DFT results

Q: What does MACE-MPA-0 (machine-learned potential) give for Fe2GeO (space group Cmmm, no. 65) (remark: doubtful: it relaxed to a cell whose proportions differ from the given one's by over 8%)?
A: The VRH shear modulus G is 41.71 GPa, the Hill Young's modulus EH is 112.5 GPa, the νH is 0.349, the longitudinal wave speed cL in a polycrystal is 5.848 km/s, the transverse wave speed cT in a polycrystalline solid is 2.817 km/s and the elastic-constant Debye temperature TD is 375.6 K.

Task: estimate the PBE result for wurtzite indium arsenide (space group P63mc, no. 186) (remark: doubtful).
Answer: VRH shear modulus G 23.00 GPa, Hill Young's modulus EH 59.69 GPa, c11 81.30 GPa, c12 39.56 GPa, c13 25.22 GPa and c33 99.15 GPa
Experimentally, InAs (F-43m) has a shear modulus of 30.5 GPa (isotropic average) and a Young's modulus of 74 GPa.

Task: estimate the PET-MAD-S 1.6+D3(BJ) (machine-learned potential) result for GaIn2SbAs2 (space group I-4m2).
Answer: VRH shear modulus G 27.15 GPa, Hill Young's modulus EH 69.90 GPa, c11 94.54 GPa, c12 25.85 GPa, c13 42.42 GPa and c33 82.19 GPa

Q: What does PET-OMat-S (machine-learned potential) give for cubic chromium nitride (remark: not the ground state)?
A: The VRH shear modulus G is 136.0 GPa, the Hill Young's modulus EH is 332.8 GPa, the c11 is 452.8 GPa, the c12 is 74.26 GPa, the c44 is 108.8 GPa and the νH is 0.223.
Measurements on it find a Young's modulus of 400 GPa (B1-NaCl). Measurements on CrN (Fm-3m) find a C11 of 540 GPa (film, X-ray diffraction strain analysis of a polycrystalline coating) and a Poisson's ratio of 0.22 (film).

Task: estimate the LDA result for chalcopyrite cadmium tin arsenide.
Answer: VRH shear modulus G 27.06 GPa, Hill Young's modulus EH 70.40 GPa, c11 82.93 GPa, c12 47.43 GPa, c13 47.07 GPa and c33 80.62 GPa
Measurements on CdSnAs2 (I-42d) find a Young's modulus of 75.3 GPa.

Task: estimate the PET-OMat-S (machine-learned potential) result for MgCu3O4 (space group Pm, no. 6).
Answer: VRH shear modulus G 22.06 GPa, Hill Young's modulus EH 61.15 GPa, νH 0.386, longitudinal wave speed cL in a polycrystal 4.898 km/s, transverse wave speed cT in a polycrystalline solid 2.110 km/s and elastic-constant Debye temperature TD 312.8 K

Task: estimate the PET-OMat-S (machine-learned potential) result for Pb2TiVO6 (space group P4/mmm).
Answer: VRH shear modulus G 56.11 GPa, Hill Young's modulus EH 151.2 GPa, c11 219.9 GPa, c12 105.8 GPa, c13 160.7 GPa and c33 206.8 GPa

Task: estimate the MACE-MPA-0+D3(BJ) (machine-learned potential) result for LiAuO (space group I4/mmm).
Answer: VRH shear modulus G 30.96 GPa, Hill Young's modulus EH 82.20 GPa, c11 145.1 GPa, c12 79.45 GPa, c13 43.71 GPa and c33 110.3 GPa

Q: What does PET-OMat-S+D3(BJ) (machine-learned potential) give for Y2ScAlN4 (space group R3m)?
A: The VRH shear modulus G is 112.9 GPa, the Hill Young's modulus EH is 281.0 GPa, the c11 is 331.5 GPa, the c12 is 125.9 GPa, the c13 is 87.16 GPa and the c33 is 391.1 GPa.

Q: What does LDA give for wurtzite aluminum antimonide (space group P63mc, no. 186)?
A: The VRH shear modulus G is 30.06 GPa, the Hill Young's modulus EH is 76.65 GPa, the c11 is 101.0 GPa, the c12 is 38.81 GPa and the c13 is 28.51 GPa.
When AlSb (F-43m) is measured, the shear modulus is 33 GPa (polycrystal, 298 K) and the Young's modulus is 83 GPa (polycrystal, 298 K).

Q: What does PET-OMat-S (machine-learned potential) give for Cd6SSe2Te3 (space group C2/m, no. 12)?
A: The VRH shear modulus G is 22.61 GPa, the Hill Young's modulus EH is 59.24 GPa, the νH is 0.310, the longitudinal wave speed cL in a polycrystal is 3.500 km/s, the transverse wave speed cT in a polycrystalline solid is 1.837 km/s and the elastic-constant Debye temperature TD is 207.1 K.

Task: estimate the MACE-MPA-0 (machine-learned potential) result for AuCu3-type YSn3 (space group Pm-3m).
Answer: VRH shear modulus G 18.09 GPa, Hill Young's modulus EH 49.36 GPa, c11 73.11 GPa, c12 54.14 GPa, c44 27.83 GPa and νH 0.364

Task: estimate the PET-OMAD-S (machine-learned potential) result for SnGeSiN4 (space group I212121, no. 24).
Answer: VRH shear modulus G 76.14 GPa, Hill Young's modulus EH 199.2 GPa, νH 0.308, empirically predicted hardness HV 11.50 GPa, longitudinal wave speed cL in a polycrystal 7.049 km/s and transverse wave speed cT in a polycrystalline solid 3.714 km/s

Task: estimate the MACE-MPA-0 (machine-learned potential) result for HgFeAl4Se8 (space group F-43m).
Answer: VRH shear modulus G 22.11 GPa, Hill Young's modulus EH 59.52 GPa, c11 78.59 GPa, c12 57.17 GPa, c44 35.77 GPa and νH 0.346

Task: estimate the LDA result for Cs2NaFeF6 (space group Fm-3m, no. 225).
Answer: VRH shear modulus G 26.76 GPa, Hill Young's modulus EH 68.90 GPa, c11 85.43 GPa, c12 38.33 GPa, c44 29.14 GPa and highest spin magnetic moment among all atomic sites 4.093 Bohr magnetons

Task: estimate the MACE-MPA-0 (machine-learned potential) result for HfZr4O10 (space group R-3m, no. 166).
Answer: VRH shear modulus G 85.81 GPa, Hill Young's modulus EH 229.4 GPa, c11 345.8 GPa, c12 148.5 GPa, c13 206.4 GPa and c33 290.7 GPa

Task: estimate the PBEsol result for In2AsSb (space group P-4m2).
Answer: VRH shear modulus G 22.83 GPa, Hill Young's modulus EH 59.19 GPa, c11 83.65 GPa, c12 23.62 GPa, c13 38.22 GPa and c33 68.92 GPa

Q: What does MACE-MPA-0 (machine-learned potential) give for Li2CoSnS4 (space group Fmm2)?
A: The VRH shear modulus G is 16.49 GPa, the Hill Young's modulus EH is 43.20 GPa, the highest zone-center phonon frequency of the computed cell is 382.5 cm^-1, the νH is 0.310, the longitudinal wave speed cL in a polycrystal is 4.358 km/s and the transverse wave speed cT in a polycrystalline solid is 2.288 km/s.

Task: estimate the SevenNet-l3i5 (machine-learned potential) result for Mg14SiPb (space group Amm2, no. 38).
Answer: VRH shear modulus G 9.14 GPa, Hill Young's modulus EH 25.33 GPa, νH 0.385, longitudinal wave speed cL in a polycrystal 4.316 km/s, transverse wave speed cT in a polycrystalline solid 1.865 km/s and elastic-constant Debye temperature TD 221.5 K

Q: What does PET-MAD-S 1.6+D3(BJ) (machine-learned potential) give for Zn2SeS (space group P-4m2)?
A: The VRH shear modulus G is 32.08 GPa, the Hill Young's modulus EH is 83.53 GPa, the c11 is 121.4 GPa, the c12 is 32.41 GPa, the c13 is 57.05 GPa and the c33 is 96.14 GPa.

Q: What does PBE give for calcium iron hydride (space group Fm-3m, no. 225)?
A: The VRH shear modulus G is 44.20 GPa, the Hill Young's modulus EH is 106.4 GPa, the c11 is 132.3 GPa, the c12 is 23.62 GPa and the c44 is 38.49 GPa.

Q: What does PET-OMat-S (machine-learned potential) give for YSc2AlN4 (space group Fmmm, no. 69)?
A: The VRH shear modulus G is 131.2 GPa, the Hill Young's modulus EH is 318.7 GPa, the highest zone-center phonon frequency of the computed cell is 671.8 cm^-1 and the E − E(Pmm2 ordering) is 1.222 meV atom⁻¹.

Q: What does PET-OMat-S (machine-learned potential) give for CsKAu2 (space group P4/mmm, no. 123)?
A: The VRH shear modulus G is 6.15 GPa, the Hill Young's modulus EH is 15.82 GPa, the c11 is 21.80 GPa, the c12 is 7.50 GPa, the c13 is 9.88 GPa and the c33 is 14.70 GPa.

Q: What does PET-OMat-S+D3(BJ) (machine-learned potential) give for Ga2TeSe (space group R3m)?
A: The VRH shear modulus G is 18.04 GPa, the Hill Young's modulus EH is 44.50 GPa, the c11 is 79.03 GPa, the c12 is 21.39 GPa, the c13 is 11.19 GPa and the c33 is 32.20 GPa.